[HSEsol] Y2CoWO6 in R-3, in the Y2CoCrO6 lattice: total magnetic moment per atom = 0.30 Bohr magnetons per atom
[AM05] Hf2Fe2In in P4/mbm: total magnetic moment per atom = 0.52 Bohr magnetons per atom
[PET-OMat-S (machine-learned potential)] TiMnPdCd in Pmmm, +1.5% (010) biaxial strain (remark: doubtful: it relaxed to a cell whose proportions differ from the given one's by over 8%): atomic volume = 16.1 A^3/atom
[B1WC] Mg2Hg3ZnS6 in P3m1: theoretical band gap = 1.50 eV
[LDA] CsTlIn2ICl3 in Pm: m_e* = 0.51 m_e
[r2SCAN] cubic LaAlO3 in Pm-3m: onset energy of strong light absorption (abs. coeff. 10/μm) = 5.189 eV, reflectance at 589 nm = 13.02 %, refractive index at a wavelength of 589 nm = 2.129, extinction coefficient k at 589 nm = 0.000, refractive index at a wavelength of 193 nm = 2.181, extinction coefficient k at 193 nm = 0.818; vs experimental value: LaAlO3 (R-3c): refractive index = 2 (at 1240 nm, spectroscopic ellipsometry)
[r2SCAN] Mg2MoInO6 in R3, +2% (0001) biaxial strain: cell length a = 5.325 Å, unit cell dimension c = 13.86 Å, ρ_calc = 5.203 g/cm³, average nearest-neighbor distance = 2.007 Å, shortest bond length from Mg to its first coordination sphere = 2.034 Å, largest Mg–ligand distance in the first coordination shell = 2.228 Å
[r2SCAN+rVV10] Ba6Bi3O2 in I4/mmm: atomic volume = 36.3 A^3/atom
[r2SCAN] Mn4Cu3Al in Immm (remark: doubtful): unit cell dimension c = 11.30 Å
[r2SCAN] Ir3Cu7 in Cm (remark: doubtful: it includes the strain energy of another functional's geometry): formation energy from the elements = 0.09 eV per atom
[PET-OMAD-S (machine-learned potential)] Pb2ZrO2Se2 in I4/mmm, +3% axial strain in the [110] direction: strain energy = 10.52 meV per atom, uniaxial tensile stress (negative in compression) = 5.468 GPa
[r2SCAN+rVV10] ZrTiWTe6 in P312: DOS near E_F (about ±0.4 eV) = 0.577 states/eV per atom
[HSE06] Sr5CaO6 in C2/m: theoretical band gap = 4.82 eV
[PET-OMat-S (machine-learned potential)] Ag7Ni2 in I4/mmm (remark: without LO-TO splitting): highest-frequency Γ mode without LO–TO splitting = 204 cm⁻¹
[LDA] ordered Ga0.4Al0.6As0.2Sb0.8 in Cm: theoretical band gap = 0.30 eV
[PBEsol] ordered MnAl1.5Ga1.5 in C222, -2.4% (001) biaxial strain: DOS near E_F (about ±0.2 eV) = 0.386 states/eV per atom, near-E_F spin polarization = 21.90 %, highest spin moment of any atom = 1.850 μB, mean in-plane stress σ_∥ (positive = tensile) = -6.575 GPa
[r2SCAN+D4] In2AlAs2Sb in P-3m1: atomic volume = 22.7 A^3/atom
[PBEsol] SrPtSn3 in I4mm, on the lattice of SrPtGe3: DOS near E_F (about ±0.2 eV) = 0.268 states/eV per atom
[PBEsol] fergusonite LaNbO4 in C2/c, +0.75% shear strain between [100] and [010]: theoretical smallest direct gap = 3.811 eV; vs experimental value: unstrained LaNbO4 (monoclinic fergusonite, C2/c): band gap = 4.35 eV (powder, UV-vis diffuse reflectance)
[PBEsol] ScInBr6 in Fm-3m: atomic volume = 36.9 A^3/atom
[B1WC] orthorhombic BaSi2, -1.5% (010) biaxial strain: theoretical band gap = 1.48 eV; vs experimental value: unstrained BaSi2 (orthorhombic BaSi2 type, Pnma): band gap = 1.3 eV (300 K, indirect)
[LDA] Sc2TaCo in Imm2: formation energy from the elements = -0.09 eV per atom
[SCAN+rVV10] MoMn2B4 in Immm: total magnetic moment per atom = 0.61 Bohr magnetons per atom
[HSE12s] MnVSe3 in P2_1/m, +2.25% (001) biaxial strain: total magnetic moment per atom = 0.00 Bohr magnetons per atom
[r2SCAN] TaRh2 in Cmmm: formation energy from the elements = -0.63 eV per atom
[PBEsol] Ag2TlFeS4 in I-4, in the Ag2TlInS4 lattice: theoretical band gap = 0.00 eV
[HSE06] MgAl2GeN4 in I-42m: bulk modulus = 193 GPa
[r2SCAN] LaLi5 in F-43m (remark: doubtful: the average over energy may be far from the value at the Fermi level itself, and can even change the other way): DOS near E_F (about ±0.2 eV) = 0.577 states/eV per atom
[evGW0@r2SCAN] Cs2SnBrCl3I2 in Cm: theoretical band gap = 3.83 eV
[LDA] Ca2VO4 in Pbam, spin-paired calculation (remark: doubtful: it includes the strain energy of another functional's geometry): ΔE with respect to the FM-initialized state = 172.7 meV per V atom
[r2SCAN+D3(BJ)] AsN2F5 in Immm: formation energy from the elements = -1.64 eV per atom
[HSE06] Pd7PbP2 in I4/mmm: theoretical band gap = 0.00 eV